Computed values

La2OsIrSi4 [Amm2] by GGA-PBEsol -> density of states N(E) averaged over approximately E_F ± 0.2 eV 0.449 states/eV per atom
Mg6Ir2Ag [P-3m1] by SCAN+rVV10 -> formation energy per atom -0.3 eV per atom
Ba4NiAsO8 [Cmmm] by r²SCAN -> max. atomic spin moment m_s 1.013 μ_B
Ti2MoNi [P4/mmm] by r²SCAN -> density of states N(E) averaged over approximately E_F ± 0.2 eV 0.887 states/eV per atom, average Fermi velocity 3.153 10⁵ m/s, Voigt–Reuss–Hill shear modulus 46.28 GPa, E_VRH 127.3 GPa, elastic stiffness constant C11 247.4 GPa, elastic stiffness constant C12 166.1 GPa
Ba2ZnHgO4 [P2/m] by LDA (remark: doubtful) -> directionally averaged hole effective mass (harmonic mean) 1.233 m_e
TaNb2Mo8 [C2/m] by LDA -> density of states N(E) averaged over approximately E_F ± 0.4 eV 0.535 states/eV per atom
Sr2ZrTiO6 [P4/mmm], on the lattice of Ca2ZrTiO6 by GGA-PBEsol -> theoretical band gap 1.9 eV
CuAlSe2 [Pmn21] by WC -> theoretical band gap 0.0 eV [measured: CuAlSe2 (I-42d): band gap = 2.67 eV (295 K)]
NiAs-type BaO [P63/mmc], on the lattice of RaO by r²SCAN -> mean NN distance 2.834 angstrom, average distance from the Ba site to its 6 nearest neighbors 2.834 angstrom
Hf2Zr5C3N4 [R3m] by PET-OMat-S (machine-learned potential) -> V/N 12 Å3/atom
YGaF6 [Fm-3m] by SevenNet-0 (machine-learned potential) -> formation energy per atom -3.3 eV per atom
Cu2CdO4 [I41/a], +3% biaxial strain in the (001) plane by HSE -> theoretical minimum vertical band gap 1.786 eV, ΔE vs. the undeformed cell 8.607 meV per atom, avg. in-plane stress (+ = tension) 4.011 GPa